DFT results

compound, space group, system, experiment, functional, remark, electron affinity [eV]
lithium metaborate, P2_1/c, "(010) facet, t_film = 8.7 Å", -, r2SCAN meta-GGA, -, 0.7
Mg2SnO4, Pbam, "(100) surface, 5.2 Å film", -, r2SCAN meta-GGA, -, 4.3
tantalum pentoxide, Cmmm, "(100) facet, t_film = 9.7 Å", Ta2O5 (phase not stated): electron affinity = 3.2 eV, r2SCAN meta-GGA, -, 3.6
GeBiSbTe4, -, two-dimensional crystal, -, DFT (PBE), doubtful, 4.6
nickel bromide, -, "Te replacing Br in a sheet, 1/24 substitution", -, HSE06 hybrid DFT, doubtful, 5.6
quartz-type germanium dioxide, -, "(0001) facet, t_film = 9.6 Å", -, DFT-LDA, -, 5.2
2H-indium arsenide, -, "(10-10) facet, t_film = 7.6 Å", InAs (F-43m): electron affinity = 4.9 eV, RPBE, -, 3.8
SrSbBr, Fdd2, "(100) facet, t_film = 3.7 Å", -, DFT (PBE), "doubtful: the cells may differ in a second way, such as a distortion that only some of them made, so their differences needn't come from the stated change", 3.0
aluminum monoxycarbide, P-6m2, "(11-20) facet, t_film = 10.4 Å", -, r2SCAN meta-GGA, -, 2.6
2H-Si0.5Ge0.5, -, "(11-20) facet, H-passivated thin film, t = 3.9 Å", -, HSE06@PBE, -, 2.3
ScAlN2, Pna21, "(010) surface, 3.4 Å film", -, DFT (PBEsol), -, 2.3
MnSbS2Br, C2/m, "(010) facet, t_film = 5.7 Å", -, DFT (PBE), -, 4.4
MoSTe, R3m, "two-dimensional crystal, 1 monolayer", -, rSCAN, doubtful, 5.0
In2SiS, R3m, "(11-20) facet, t_film = 8.5 Å", -, DFT-LDA, -, 4.7
ordered InP0.5As0.5, I-42d, "(110) facet, t_film = 8.6 Å", -, PBE+D3(BJ), -, 4.1
ordered Ga0.2Al0.8P0.6As0.4, Imm2, "(100) facet, t_film = 7.9 Å", -, DFT (PBE), -, 4.2